CaSn (Cmcm), (010) surface plane, 11.5 Å thick; MACE-MPA-0 (machine-learned potential); surface formation energy 0.44 J/m²
Au3CuSn4 (C2/m); PW91; ΔHf -0.07 eV per atom
MgZn2O3 (Cmc21); DFT (r2SCAN); theoretical widest band gap in the vicinity of the Fermi level 1.974 eV; theoretical energy of the lowest unoccupied state relative to the highest occupied state 1.974 eV [experiment: MgZn2O3 (alloy, P63mc): band gap 3.99 eV (film, optical transmission)]
Hf3C2N (Immm), (001) surface, 19.4 Å film; DFT (PBEsol); average nearest-neighbor distance 2.241 Å; height difference between the highest and lowest nuclei in the film 17.71 Å; minimum interatomic distance 2.148 Å
alpha-quartz GeO2 (P3221), (0001) surface, 5.8 Å film; PET-OMAD-S (machine-learned potential); surface formation energy 1.71 J/m²
HfTiS2Se2 (Pm), free-standing 2D crystal, 2 ML; DFT (PBEsol) (remark: doubtful); average DOS within approximately ±0.2 eV of the Fermi level 0.122 states/eV per atom
MgZnO2 (Pmc21), Y substituting for Mg, 1 in 8; DFT (r2SCAN) (remark: doubtful); energy of substitution -0.28 eV
NbWMo2S8 (P1), neutral S vacancy (site 1 of 8), 24-atom cell; r2SCAN+rVV10; average DOS within approximately ±0.4 eV of the Fermi level 0.270 states/eV per atom
W2Nb2AsP3 (Fmm2), neutral tungsten vacancy defect (Vac_W), 24-atom supercell, elemental reference states; DFT (PBE) (remark: doubtful: it includes the strain energy of another functional's geometry); energy of formation 1.15 eV
CoAgAs4 (R-3m), germanium dopant on an arsenic site (Ge_As) (10-fold site), doped with 6.25% germanium; DFT (PBE); cell parameter a 4.208 Å; lattice parameter c 21.80 Å; average distance from the impurity site to the 10 nearest atoms 2.787 Å; relative change in volume per atom -0.243 %
rock-salt ZrN (Fm-3m); PET-OMat-S (machine-learned potential); ΔHf -1.82 eV per atom [experiment: formation enthalpy -87 kcal/mol, or -1.89 eV/atom (298 K)]
FeSb3 (Im-3); DFT (PBEsol); average DOS within approximately ±0.4 eV of the Fermi level 0.740 states/eV per atom; spin polarization P close to the Fermi level -57.80 %; maximum spin magnetic moment on a single atom 0.856 μ_B
Ga7AsSb6 (R3m), selenium dopant on an antimony site (Se_Sb) (site 2 of 6), doped with 16.7% selenium; DFT-LDA; average DOS within approximately ±0.4 eV of the Fermi level 0.151 states/eV per atom
TaSnS4 (P2/m), free-standing 2D crystal, thickness 1 layer; PBE+D3(BJ); ΔHf -0.71 eV per atom
scandium chloride (R-3), free-standing 2D crystal, 4 ML; PBE+D3(BJ); direction-averaged hole mass mh (harmonic mean) 5.357 m0
NaCu3TiSe4 (P-43m); DFT (PBE); static dielectric constant κ 7.8